Simulation summary

crystal	space group	method	remark	calculated band gap with spin-orbit coupling [eV]	experiment
Ba3BiPd2O9	C2/c	HSE06	-	0.00	-
CuNiIrS₄	Imma	HSE06	-	0.00	-
CaCu₂Au₁₀	Fmmm	r²SCAN	-	0.00	-
Pd₃Bi	Pmmn	r²SCAN	-	0.00	-
SbAs	R3m	HSE06	-	0.00	band gap = 0 eV (metallic, no gap)
La₂Pd₆Sn	P3̄m1	r²SCAN	-	0.00	-
cubic Laves phase ZrIr₂	-	r²SCAN	-	0.00	band gap = 0 eV (Laves, a metal, no gap)
ZrAt₂Br	Cmcm	HSE06	-	0.00	-
Ba₂Pt₄Ge₃Bi	P4̄m2	r²SCAN	-	0.00	-
YbPdP	I41md	r²SCAN	-	0.00	-
Sc2SnTe	I41/amd	r²SCAN+rVV10	-	0.00	-
Tl₄Dy₃YS₈	R3̄m	HSE06	4f levels left out	1.92	-
Y₄SnGeTe₂	I4̄m2	r²SCAN+rVV10	-	0.00	-
Ba₃Zn₂Sb₂As₂	C2/m	HSE06	-	0.00	-
Au₆AlSn	C2/m	r²SCAN	-	0.00	-
SrAuSn₂	P2₁/m	r²SCAN	-	0.00	-